First-principles data

TiTaHfCo9 in P4mm by SevenNet-0 (machine-learned potential) → atomic volume 12 Å^3/atom
ZrGe3Si2N8 in Pm by PBE → atomic volume 13 Å^3/atom
cubic ZrN by r2SCAN → atomic volume 12 Å^3/atom; vs measured: volume 11.99 Å³/atom (diffraction)
Co2NiIn in I4/mmm by rVV10 → atomic volume 13 Å^3/atom
YScInN3 in P3m1 by PBEsol → atomic volume 13 Å^3/atom
W2MoN3 in P-6m2, +2% biaxial strain in the (0001) plane by AM05 → atomic volume 10 Å^3/atom
RbAlH4 in I-4m2 by MACE-MPA-0+D3(BJ) (machine-learned potential) → atomic volume 16 Å^3/atom
TiSi3C3Sn in P3m1 by rVV10 → atomic volume 14 Å^3/atom
ZrNi4Zn in F-43m, ε_[001] = +0.8%, uniaxial by SevenNet-0 (machine-learned potential) → atomic volume 13 Å^3/atom
InPS4 in I-4, +1% (001) biaxial strain by SevenNet-0 (machine-learned potential) → atomic volume 26 Å^3/atom; vs measured: unstrained InPS4 (I-4): volume 23.87 Å³/atom (diffraction)
Sr2LuV2O7 in I4mm by PBE+U → atomic volume 13 Å^3/atom
TaNb3S7Te in Cm by PBE+D3(BJ) → atomic volume 20 Å^3/atom